DFT results

SevenNet-0 (machine-learned potential) gives Rb3AsO4 (P63) a volume of 26.9 Å³/atom.
LDA gives ferroelectric LiNbO3 (R3c) (-1% biaxial strain in the (11-20) plane) a calculated band gap of 3.60 eV. In experiments on unstrained LiNbO3 (trigonal, R3c), the band gap is 4.0 eV.
LDA gives Ir3Pt (R-3m, rhombohedral) a volume of 14.1 Å³/atom.
HSE06 predicts that Pd7In (I4/mmm, tetragonal) has a volume of 15.4 Å³/atom.
WC predicts that LiAl2BiO6 (R3, rhombohedral) has a calculated band gap of 0.59 eV.
HSE06 gives lithium orthovanadate (C2/m, monoclinic) a calculated smallest direct gap of 2.435 eV. Measurements on Li3VO4 (Pmn21) find an optical gap of 3.87 eV (single crystal, UV-visible transmission edge).
r²SCAN predicts that orthorhombic perovskite yttrium indium oxide (+2.25% shear strain between [001] and [010]) (remark: without LO-TO splitting) has a highest zone-center phonon frequency of 630 cm-1. Measurements on unstrained YInO3 (P63cm) find a highest zone-centre phonon of 611 cm⁻¹ (powder, 295 K, Raman).
r2SCAN+SOC gives In3BN2P2 (P-4m2, tetragonal) (+0.75% biaxial strain in the (001) plane) a density of states within about 0.2 eV of the Fermi level of 0.086 states/eV per atom, an energy relative to the unstrained cell of 0.908 meV/atom and a mean in-plane stress, positive in tension of 1.169 GPa.
r²SCAN gives GeSi4C5 (I-4) a formation energy of -0.22 eV/atom.
HLE16 gives AlBN2 (Pm, monoclinic) (+1.5% biaxial strain in the (100) plane, other dimensions held) a calculated band gap of 2.41 eV.
vdW-DF-cx gives Mg7S2Se3Te2 (R3m, rhombohedral) a calculated smallest direct gap of 1.376 eV.
N12-SX predicts that B4P2AsSb (R3m, rhombohedral) (at 12 GPa) has a calculated band gap of 0.69 eV.
HSE06 gives Li2ZnSiSe4 (I-4) (on the lattice of Li2CdSiSe4) a calculated smallest direct gap of 3.522 eV.
optPBE-vdW predicts that Ag3SbS2TeSe (P1, triclinic) has a calculated band gap of 0.18 eV.
r²SCAN predicts that ZrTaAg (P4/nmm, tetragonal) has a volume of 19.2 Å³/atom.
optB88-vdW gives NbVS3Te (P3m1, trigonal) a density of states within about 0.2 eV of the Fermi level of 0.601 states/eV per atom, a spin polarisation near the Fermi level of 6.93 % and a largest spin moment on one atom of 0.833 μB.